First-principles data

rhombohedral V2WB6 [R-3m, #166] | PET-OMat-S (machine-learned potential) (remark: without LO-TO splitting) | highest-frequency Γ mode without LO–TO splitting: 911 cm^-1
In3BN3P [P3m1] | r2SCAN (remark: without LO-TO splitting) | highest-frequency Γ mode without LO–TO splitting: 919 cm^-1
BaAu2SnS2Se2 [C2] | HSE06 (remark: without LO-TO splitting) | highest-frequency Γ mode without LO–TO splitting: 335 cm^-1
monoclinic InGa2AlN2As2 [Pm, #6] | PET-OMat-S (machine-learned potential) (remark: without LO-TO splitting) | highest-frequency Γ mode without LO–TO splitting: 512 cm^-1
hexagonal SrCu2 [P6/mmm, #191], with the lattice vectors of SrZn2 | SevenNet-0 (machine-learned potential) (remark: without LO-TO splitting) | highest-frequency Γ mode without LO–TO splitting: 109 cm^-1
tetragonal MgHgTe2 [P-4m2, #115], (001) plane strained biaxially by -1% | HSE06 (remark: without LO-TO splitting) | highest-frequency Γ mode without LO–TO splitting: 256 cm^-1
orthorhombic MoPt [Pmma, #51], +0.5% [001] uniaxial strain | PBEsol (remark: without LO-TO splitting) | highest-frequency Γ mode without LO–TO splitting: 224 cm^-1
rhombohedral La3Au3Bi2SbH3 [R3, #146] | r2SCAN (remark: without LO-TO splitting) | highest-frequency Γ mode without LO–TO splitting: 1441 cm^-1
ZrRuPdSi2 [I-4m2] | PBEsol (remark: without LO-TO splitting) | highest-frequency Γ mode without LO–TO splitting: 535 cm^-1
SrZnCdF6 [P312], +2% biaxial strain in the (0001) plane, other dimensions held | r2SCAN (remark: without LO-TO splitting) | highest-frequency Γ mode without LO–TO splitting: 407 cm^-1
orthorhombic CoSi [Immm, #71], +2.25% shear deformation between [010] and [001] | GFN1-xTB (tight binding) (remark: without LO-TO splitting) | highest-frequency Γ mode without LO–TO splitting: 483 cm^-1 [expt.: unstrained CoSi (P213): highest zone-centre phonon 420 cm⁻¹ (single crystal, infrared reflectivity)]
cubic Cd3ZnSe4 [P-43m, #215], pressure: 10 GPa | r2SCAN (remark: without LO-TO splitting) | highest-frequency Γ mode without LO–TO splitting: 251 cm^-1